DFT results

LiY2H6 (Immm) by r²SCAN => E<sub>form</sub> -0.59 eV per atom
rhombohedral rubidium chromium oxide (RbCrO<sub>2</sub>) (R-3m) by HSE06 => calculated band gap E<sub>g</sub> 4.21 eV
tetragonal Lu<sub>2</sub>CI (I4<sub>1</sub>/amd) by r²SCAN => magnetic moment 0.00 μB/atom
monoclinic lithium beryllium cadmium phosphide (Li<sub>3</sub>BeCd<sub>2</sub>P<sub>3</sub>) (Cc) by r²SCAN => E<sub>form</sub> -0.56 eV per atom
orthorhombic scandium hafnium germanide (ScHfGe<sub>4</sub>) (Amm2) by r²SCAN => K<sub>0</sub> 101 GPa
hexagonal Ni<sub>2</sub>SiSe (P-6m2) by GGA-PBE => calculated band gap E<sub>g</sub> 0.00 eV
tetragonal mercury platinum sulfide (HgPt<sub>4</sub>S<sub>5</sub>) (I-4m2) by r²SCAN => E<sub>form</sub> -0.41 eV per atom
V5Ge3 (I4/mcm), no spin by r²SCAN => shear modulus 111 GPa, E 280 GPa
TbNbO4 (C2/m) by r²SCAN (remark: 4f moments left out) => magnetic moment 0.00 μB/atom
trigonal nickel palladium fluoride (Ni<sub>2</sub>PdF<sub>6</sub>) (P-31m) by r²SCAN+rVV10 => ρ 5.31 g/cm³, formation energy with respect to competing phases 11 meV/atom, crystal binding energy relative to isolated atoms 4.16 eV per atom
hexagonal ZrPd<sub>2</sub>Zn intermetallic (P6<sub>3</sub>/mmc) by a learned potential, harmonic, on a structure that the potential relaxed and DFT didn't => frequency of the softest zone-centre optic mode with a machine-learning interatomic potential (negative when imaginary) 75 1/cm, highest zone-centre mode wavenumber from an ML force field neglecting LO/TO splitting 225 1/cm, minimum phonon frequency over cell-doubling q-points with a machine-learned interatomic potential (negative values denote imaginary frequencies) 41 1/cm, MLIP minimum phonon frequency ω<sub>min</sub> (negative if imaginary, otherwise 0) 0 1/cm, phonon ω<sub>max</sub> (MLIP) 239 1/cm, first moment of the normalised phonon DOS from a machine-learned potential 147 1/cm
hexagonal TiMnGa intermetallic (P-62m) by r²SCAN => E<sub>form</sub> -0.40 eV per atom
tetragonal RbNaEuNbO<sub>5</sub> (P4/nmm) by the Hubbard-I limit (on PBEsol, with multiplets scaled to measurement) => valence-band-to-4f charge-transfer energy 3.0 eV, lanthanide valence in the Hubbard-I approximation 3
tetragonal HoThAsSe (P4/mmm) by r²SCAN => cell volume per atom 25.3 Å^3/atom
hexagonal yttrium nickel boride (YNi<sub>4</sub>B) (P6/mmm) by r²SCAN => shear modulus 84 GPa, E 216 GPa
orthorhombic potassium copper zirconium selenide (KCuZrSe<sub>3</sub>) (Cmcm) by r²SCAN+rVV10 => energy to release solid Se 1.42 eV per Se atom, relative mass loss Δm/m<sub>0</sub> for the first Se removal step 12.2 %